First-principles data

Ga2InN2As in P3m1, No. 156, +2.4% biaxial strain in the (10-10) plane by HISS → calculated bandgap 0.00 eV
Fr2AsIBr4 in I4mm, on the lattice of Fr2PIBr4 by DD-r²SCANH → calculated bandgap 4.30 eV
BeZnSe2 in I-42d, No. 122, +1.5% shear strain between [110] and [001] by DD-r²SCANH → calculated bandgap 4.03 eV
antimony selenide in P21/m, No. 11 by LC-ωPBE (remark: doubtful) → calculated bandgap 3.64 eV; vs experimental value: Sb2Se3 (orthorhombic, Pnma): band gap = 1.2 eV
CrLiSe2 in R3m, No. 160 by HSE12s → calculated bandgap 1.38 eV
cadmium oxide in Fm-3m, No. 225, +1.2% biaxial strain in the (001) plane by MS-B86bl → calculated bandgap 0.00 eV; vs experimental value: unstrained CdO (Fm-3m): optical gap = 2.5 eV (direct)
AgK2SbO4 in I-4, No. 82, +2% biaxial strain in the (001) plane by DD-r²SCANH → calculated bandgap 3.92 eV
Tl3TeBr in C2/m, No. 12 by HSE06 hybrid DFT → calculated bandgap 1.03 eV
I2Br in C2, No. 5, +3% uniaxial strain along [010] by HSE06+D3 (remark: doubtful: it relaxed to a cell whose proportions differ from the given one's by over 8%) → calculated bandgap 2.25 eV
AlGa2InP4 in P-4m2, No. 115, +1% biaxial strain in the (001) plane by PBEsol+D3(BJ) → calculated bandgap 1.35 eV
TaNi2Ag in P4/mmm by r²SCAN+rVV10 → calculated bandgap 0.00 eV
Al3CuAgLa in P-6m2, No. 187 by HSE06 hybrid DFT → calculated bandgap 0.00 eV
InCu2Sr2Si in P4mm, No. 99 by r²SCAN+SOC → calculated bandgap 0.00 eV
TlCdRbCl6 in P312, No. 149, on the lattice of CsCdTlCl6 by HSE06 hybrid DFT → calculated bandgap 3.70 eV
Zn2YGe in P4/mmm, No. 123, +1.6% biaxial strain in the (001) plane by HSE06 hybrid DFT → calculated bandgap 0.00 eV
Cu2CaSiAs in I4mm, No. 107 by HSE06 hybrid DFT → calculated bandgap 0.00 eV
D019 InNi3, -2.4% uniaxial strain along [1-100], other dimensions held by DFT (PBEsol) → calculated bandgap 0.00 eV; vs experimental value: unstrained InNi3 (P63/mmc): band gap = 0 eV (a metal, no gap)
MgCN2 in R-3m by HSE06 hybrid DFT → calculated bandgap 5.15 eV
Ti6Ga2C in P-62m by r²SCAN+SOC → calculated bandgap 0.00 eV
CsVOBr4 in C2 by mBEEF → calculated bandgap 1.08 eV
delafossite AgInO2 in R-3m by M08-SO (remark: doubtful: the step to a band edge, which was taken from another method's bands, may not hold here) → calculated bandgap 4.45 eV; vs experimental value: band gap = 1.9 eV (α, delafossite)
LaFClI in R3m, No. 160, +0.75% biaxial strain in the (0001) plane by HSE06+D3 → calculated bandgap 4.28 eV
SnZrO4 in Cmmm, No. 65, at 4 GPa by GW (G0W0 from PBE) → calculated bandgap 3.96 eV
GeSb2Te4 in R3m, +3% uniaxial strain along [11-20] by mBEEF → calculated bandgap 0.24 eV